Simulation summary

PET-OMAD-S (machine-learned potential) gives Mg<sub>2</sub>GeSiN<sub>4</sub> [P2<sub>1</sub>] (-1% biaxial strain in the (010) plane) a strain energy per atom of 2.422 meV per atom and an average in-plane stress (tensile positive) of -3.587 GPa.
PET-OMAD-S (machine-learned potential) predicts that Ru<sub>5</sub>CuAl<sub>6</sub> [Cmmm] (-2.4% uniaxial strain along [001]) has a strain energy per atom of 4.971 meV per atom and a σ (uniaxial, tension positive) of -5.172 GPa.
DFT-PBEsol gives CuAlAs2P2 [C2] (-1.5% biaxial strain in the (001) plane, other dimensions held) a mean nearest-neighbour distance of 2.315 angstrom, a shortest bond length from As to its first coordination sphere of 2.326 angstrom and a longest As–X distance (X = first-shell neighbor) of 2.516 angstrom.
DFT-PBEsol predicts that TiCoSi [P-62m] (-4.5% biaxial strain in the (0001) plane, other dimensions held) has a density of states N(E) averaged over approximately E<sub>F</sub> ± 0.2 eV of 0.555 states/eV per atom, a strain energy per atom of 86.36 meV per atom and an average in-plane stress (tensile positive) of -26.18 GPa.
Tersoff (force field) predicts that Ge<sub>3</sub>Si [Cm] (-1.5% biaxial strain in the (001) plane) has a strain energy per atom of 5.432 meV per atom and an average in-plane stress (tensile positive) of -2.684 GPa.
DFT-r2SCAN predicts that ZrSnTe<sub>4</sub> [Cmmm] has a calculated band gap E<sub>g</sub> of 0.00 eV.
DFT-PBEsol predicts that ThAs<sub>2</sub> [P4/nmm] has a density of states N(E) averaged over approximately E<sub>F</sub> ± 0.2 eV of 0.363 states/eV per atom.
DFT-PBEsol gives In<sub>3</sub>AsSb<sub>2</sub> [I-4m2] a volume per atom of 32.1 Å3/atom.
As measured, SnO (P4/nmm) has a = 3.796 Å (litharge type (B10)) and a density of 6.446 g/cm³ (tetragonal, 273 K). rev-vdW-DF2 predicts that α-SnO has a lattice parameter along the a axis of 3.846 angstrom, a unit cell dimension c of 4.845 angstrom, a ρ of 6.244 g/cm^3, a mean nearest-neighbour distance of 2.246 angstrom, a shortest bond length from Sn to its first coordination sphere of 2.246 angstrom and a longest Sn–X distance (X = first-shell neighbor) of 2.246 angstrom.
SevenNet-0 (machine-learned potential) predicts that Ni<sub>4</sub>GeSi<sub>3</sub> [Pmc2<sub>1</sub>] (remark: without LO-TO splitting) has a top zone-centre optical mode of 357 cm-1.
When NiAl (Pm-3m) is measured, the formation enthalpy is -118.4 kJ/mol. DFT-PBE predicts that NiAl [Pnma] has a formation energy from the elements of -0.56 eV/atom.
MACE-MPA-0 (machine-learned potential) gives TiSiO<sub>4</sub> [P-42<sub>1</sub>m] (remark: without LO-TO splitting) a top zone-centre optical mode of 861 cm-1.
PET-OMAD-S (machine-learned potential) predicts that HfNb<sub>4</sub>N<sub>5</sub> [I4/m] (+3% shear strain between [001] and [100]) has a strain energy per atom of 2.717 meV per atom and a stress in shear of 2.622 GPa.
DFT-PBEsol gives Al<sub>8</sub>AsP<sub>3</sub>Sb<sub>4</sub> [R3m] (+3% uniaxial strain along [11-20]) a strain energy per atom of 6.019 meV per atom and a σ (uniaxial, tension positive) of 2.558 GPa.
DFT-r2SCAN predicts that Fe<sub>2</sub>CoNi [P2/m] (+2% uniaxial strain along [010]) has a density of states N(E) averaged over approximately E<sub>F</sub> ± 0.2 eV of 0.671 states/eV per atom, an average band velocity magnitude at E<sub>F</sub> of 3.806 10⁵ m/s, a degree of spin polarisation around E<sub>F</sub> of -62.17 % and a maximum local spin moment of 2.800 μ_B.
DFT-PBE predicts that HgMg2SeTe2 [I-4m2] has a calculated band gap E<sub>g</sub> of 0.72 eV.
DFT-PBEsol predicts that WNb<sub>3</sub> [P4/mmm] (remark: without LO-TO splitting) has a top zone-centre optical mode of 244 cm-1.
PET-OMAD-S (machine-learned potential) predicts that SrHfO<sub>3</sub> [R3m] has a volume per atom of 13.8 Å3/atom.
optB86b-vdW gives a sheet of HfZrS<sub>4</sub> (on the lattice of HfTiS4) a calculated band gap E<sub>g</sub> of 0.76 eV.
PBE+D3(BJ) gives PbCaH4 [Pmn21] a volume per atom of 12.8 Å3/atom.
PBE+D3(BJ) predicts that NbMoS4 [P-6m2] (+4.5% biaxial strain in the (0001) plane, other dimensions held) has a mean nearest-neighbour distance of 2.470 angstrom, a shortest bond length from S to its first coordination sphere of 2.456 angstrom and a longest S–X distance (X = first-shell neighbor) of 2.485 angstrom.
DFT-PBEsol gives a sheet of H<sub>2</sub>CdO<sub>2</sub> (-2% biaxial strain in its plane) a min. optical phonon freq. at Γ (imag. as negative) of 225.5 cm-1.
Measurements on TiO (Fm-3m) find a volume of 9.11 Å³/atom (diffraction). DFT-PBE gives TiO [P-62m] a volume per atom of 10.5 Å3/atom.
DFT-PBEsol gives LaBiFe<sub>2</sub>O<sub>6</sub> [R3] (-1.6% biaxial strain in the (0001) plane) (remark: doubtful: the cells may be in different spin or electronic states, so their differences needn't come from the stated change) a volume per atom of 11.2 Å3/atom.